Calculated properties

crystal & symmetry & system & method & remark & result & measured \\
\hline
monoclinic Co2NiAl3 & C2/m & biaxially strained by -4.5% in the (001) plane & r2SCAN & - & average volume per atom 11.3 Å³/atom & - \\
PtCu2In & I-4m2 & - & WC & - & calculated band gap 0.00 eV & - \\
trigonal Al6PAs5 & P3m1 & - & r2SCAN & - & direction-averaged hole mass mh (harmonic mean) 0.353 m_0 & - \\
tetragonal Nb3VMo4 & P4/mmm & - & PBEsol & without LO-TO splitting & highest Γ-point phonon frequency 305 cm⁻¹ & - \\
cubic Sr2Cu & Fm-3m & - & MACE-MPA-0 (machine-learned potential) & - & lowest optical-branch frequency at the BZ center (negative for an imaginary mode) 93.26 cm⁻¹ & - \\
tetragonal MgAgZn & I4mm & at the lattice parameters of MgRhZn & r2SCAN & - & density of states within about 0.2 eV of the Fermi energy 0.231 states/eV per atom; mean magnitude of the group velocity on the Fermi surface 11.52 10⁵ m/s; direction-averaged Drude plasma frequency 7.823 eV; intraband plasma energy for polarisation parallel to the basal plane 8.345 eV; free-carrier plasma energy in the c direction 6.657 eV; ⟨ρλ⟩ (orientational average) 10.30 10⁻¹⁶ Ω m² & - \\
cubic MgPtAgIn & F-43m & at the lattice parameters of MgPtCuIn & r2SCAN & without LO-TO splitting & highest Γ-point phonon frequency 269 cm⁻¹ & - \\
orthorhombic NiCu3 & Pmmm & - & EAM (force field) & - & lowest optical-branch frequency at the BZ center (negative for an imaginary mode) 115.8 cm⁻¹ & - \\
rhombohedral LiAl2NbO6 & R3 & - & PBEsol & - & static relative permittivity 15.3 & - \\
tetragonal KAuSe2 & P4/mbm & biaxially strained by -3% in the (100) plane & HISS & without LO-TO splitting & highest Γ-point phonon frequency 252 cm⁻¹ & unstrained KAuSe2 (P4/mbm): highest zone-centre phonon = 231 cm⁻¹ (far-infrared absorption) \\
tetragonal CsKOsO4 & I-4 & - & HSE06 & - & calculated band gap 2.75 eV & - \\
trigonal Sn2CrMoS8 & P3m1 & - & HSE06 & not the ground state & calculated band gap 0.00 eV & - \\
SrLaZn2Ga2 & P-3m1 & - & SevenNet-l3i5 (machine-learned potential) & - & C44 15.29 GPa; Poisson's ratio νH in the Hill approximation 0.329; longitudinal sound velocity vl (polycrystalline) 3.438 km s⁻¹; isotropic aggregate VS 1.734 km s⁻¹; Debye temperature from elastic constants 198.9 K & - \\
tetragonal YZrSn & P4/nmm & - & SevenNet-0 (machine-learned potential) & - & bulk modulus 74 GPa & - \\
Sc3Ru2Ir & P4/mmm & - & PBEsol & - & bulk modulus 166 GPa & - \\
cubic Cs2AgBiBr6 & - & - & r2SCAN & - & me* 0.29 m_0 & - \\